Q: What does rev-vdW-DF2 give for γ-GeTe [Pnma, no. 62]?
A: The computed smallest direct gap is 0.305 eV.

Task: estimate the HSE06@PBE result for InGaN₂ (indium gallium nitride) [P3m1, no. 156] ((0001) biaxial strain, ε = -1.5%).
Answer: computed smallest direct gap 1.473 eV
Experimentally, In0.5Ga0.5N (alloy, wurtzite, P63mc) has a band gap of 1.75 eV (film, 295 K, optical absorption).

Task: estimate the PBE result for Cd₄HfSnO₈ (cadmium hafnium tin oxide) [P2/m, no. 10] ((010) biaxial strain, ε = +1%).
Answer: computed smallest direct gap 0.781 eV

Task: estimate the HSE06@PBE result for GaB2N2P [P3m1].
Answer: computed smallest direct gap 1.762 eV

Task: estimate the rVV10 result for GeSiP₂ [P3m1, no. 156].
Answer: computed smallest direct gap 1.248 eV

Task: estimate the RPBE result for Pb₂SSe [R3̄m, no. 166] (shear strain of +3% between the [11̄00] and [0001] directions).
Answer: computed smallest direct gap 0.696 eV
As measured, unstrained PbS0.5Se0.5 (alloy, Fm-3m) has a band gap of 0.33 eV (300 K).

Task: estimate the HSE06 result for Na₂LiS₃ (sodium lithium sulfide) [Amm2, no. 38] ((001) biaxial strain, ε = -2%).
Answer: computed smallest direct gap 2.790 eV

Q: What does RPBE give for zinc-blende AlP [F-43m] (+0.75% biaxial strain in the (001) plane)?
A: The computed smallest direct gap is 2.972 eV.
Experiment gives unstrained AlP (F-43m) a smallest direct gap of 3.62 eV (experimental value from Madelung's handbook).

Task: estimate the PBEsol result for Cd₂ZnTe₃ (cadmium zinc telluride) [P3m1, no. 156] (P3m1 site ordering, fraction of unlike pairs = 33%).
Answer: computed smallest direct gap 0.484 eV

Task: estimate the HSE06@PBE result for NaLiTa₂O₄ (sodium lithium tantalum oxide) [P3̄m1, no. 164] ((0001) biaxial strain, ε = -0.8%).
Answer: computed smallest direct gap 2.727 eV

Q: What does HSE06 give for wurtzite InSb?
A: The computed smallest direct gap is 0.295 eV.
In the lab, InSb (ZnS type, F-43m) shows a band gap of 0.17 eV (298 K).

Q: What does HSE06@PBE give for Sr₃SSe₂ [P6̄m2, no. 187] (in the Ca₃SSe₂ lattice)?
A: The computed smallest direct gap is 3.403 eV.

Task: estimate the GLLB-SC result for Cd₂SeTe [R3m, no. 160].
Answer: computed smallest direct gap 0.710 eV

Task: estimate the PBE result for a two-dimensional structure of InSbTe₃.
Answer: computed smallest direct gap 1.015 eV

Task: estimate the optB88-vdW result for WMo₃S₈ (tungsten molybdenum sulfide) [Imm2, no. 44] ((010) biaxial strain, ε = -1.5%).
Answer: computed smallest direct gap 1.482 eV

Q: What does PBE0@PBE give for InAl₂BN₄ [Cm, no. 8]?
A: The computed smallest direct gap is 3.665 eV.

Task: estimate the r2SCAN result for a two-dimensional structure of WMoSe₄ (tungsten molybdenum selenide) (strained +3% along both in-plane axes).
Answer: computed smallest direct gap 1.275 eV

Q: What does rSCAN give for In₈P₇As [Cm, no. 8]?
A: The computed smallest direct gap is 0.894 eV.

Task: estimate the r2SCAN result for HfZrO₄ (hafnium zirconium oxide) [P2₁/m, no. 11].
Answer: computed smallest direct gap 4.926 eV

Task: estimate the PBE result for BAlN2 [P3m1].
Answer: computed smallest direct gap 5.021 eV

Task: estimate the HSE06@PBE result for GaAlSb₂ (gallium aluminum antimonide) [R3m, no. 160].
Answer: computed smallest direct gap 0.621 eV

Task: estimate the PBEsol result for BaSrZr₂O₆ (barium strontium zirconium oxide) [I4̄2m, no. 121].
Answer: computed smallest direct gap 3.546 eV

Task: estimate the LDA result for a sheet of ZrSeTe.
Answer: computed smallest direct gap 0.501 eV

Q: What does PBEsol give for herzenbergite (SnS)?
A: The computed smallest direct gap is 0.974 eV.
When it is measured, the smallest direct gap is 1.28 eV (orthorhombic puckered-layer (Pmcn), 300 K, polarized reflection/transmission).